DFT-PBEsol predicts that Ti3TaCo8 (space group R3m) has a volume of 12 Å³ per atom.
bond-order (force field) gives ordered CdSe0.25Te0.75 (space group R3m) a volume of 32 Å³ per atom.
PBE+rVV10L gives MoN (space group P63/mmc) (+1% (0001) biaxial strain) a volume of 10 Å³ per atom. As measured, unstrained MoN (P63mc) has a volume of 10.01 Å³/atom (diffraction).
SevenNet-0 (machine-learned potential) gives BaCoSnS4 (space group I-4) a volume of 26 Å³ per atom.
DFT-PBE gives PbSnO2 (space group R3m) a volume of 19 Å³ per atom.
EAM (force field) gives Cu2AuAg (space group Pmm2) a volume of 15 Å³ per atom.
DFT-r2SCAN gives LaIrGe (space group I41md) (-0.8% uniaxial strain parallel to [001]) a volume of 23 Å³ per atom.
SevenNet-0 (machine-learned potential) gives BiScO3 (space group R3m) a volume of 15 Å³ per atom. When BiScO3 (C2) is measured, the volume is 13.73 Å³/atom (diffraction).
DFT-r2SCAN gives ordered Ga0.5Al0.5P (space group P3m1) (8 GPa) a volume of 19 Å³ per atom.
MS2 gives HfTa (space group Cmmm) a volume of 19 Å³ per atom.
PET-OMAD-S (machine-learned potential) gives ordered Sc0.5Ga0.125Al0.375N (space group Pm) (-2% uniaxial strain parallel to [100]) a volume of 10 Å³ per atom.
SevenNet-l3i5+D3(BJ) (machine-learned potential) gives LuAgPF (space group R3m) a volume of 16 Å³ per atom.
PET-MAD-S 1.6 (machine-learned potential) predicts that Ga2NAs (space group R3m) has a volume of 17 Å³ per atom.
MACE-MPA-0 (machine-learned potential) gives β-MnO2 (space group P42/mnm) (+1% uniaxial strain along [001]) a volume of 10 Å³ per atom. Experiment gives unstrained MnO2 (P42/mnm) a volume of 9.25 Å³/atom (diffraction).
PET-MAD-S 1.6 (machine-learned potential) gives ordered AlP0.5As0.5 (space group P3m1) (+1.2% (0001) biaxial strain) a volume of 22 Å³ per atom.
SevenNet-0 (machine-learned potential) predicts that YIn3Te4 (space group I422) has a volume of 31 Å³ per atom.
GFN1-xTB (tight binding) gives Pb6SnSe7 (space group I4/mmm) a volume of 25 Å³ per atom.
PET-OMat-S (machine-learned potential) predicts that Mo2Co (space group Fm-3m) (3 GPa) has a volume of 15 Å³ per atom.
SevenNet-0+D3(BJ) (machine-learned potential) predicts that LaYAlGaO6 (space group R3) (+1.5% biaxial strain in the (0001) plane) has a volume of 11 Å³ per atom.
DFT-PBE gives rhombohedral CsGeCl3 (-0.75% (0001) biaxial strain) a volume of 33 Å³ per atom.
DFT (LDA) predicts that Mg3Sb2 (space group Pn-3m) has a volume of 29 Å³ per atom. Experimentally, Mg3Sb2 (P-3m1) has a volume of 26.18 Å³/atom (diffraction).
DFT-r2SCAN predicts that YScGa4N6 (space group Cm) (+0.8% (100) biaxial strain) has a volume of 13 Å³ per atom.
PET-OMAD-S (machine-learned potential) predicts that PbFCl-type LaOI (space group P4/nmm) has a volume of 29 Å³ per atom. In experiments on it, the volume is 26.12 Å³/atom (diffraction).
PET-OMAD-S (machine-learned potential) gives In2Ga3AlP6 (space group Cm) (at 9 GPa) a volume of 18 Å³ per atom.